Computed values

crystal; symmetry; system; functional; remark; result; experiment
hexagonal LiO; P63/mmc; Sc substituting for Li (site 1 of 2), 1 in 16; SCAN; doubtful; calculated widest gap near the Fermi level 1.084 eV; undoped LiO (P63/mmc): optical gap 3.0 eV (powder, 295 K, UV/Vis diffuse reflectance)
monoclinic ordered In₀.₁₂₅Ga₀.₃₇₅Al₀.₅As; C2; neutral v(Al) (site 1 of 3), 32-atom cell; vdW-DF-C09; -; "calculated widest gap near the Fermi level 0.550 eV; calculated gap between filled and empty levels 0.000 eV"; -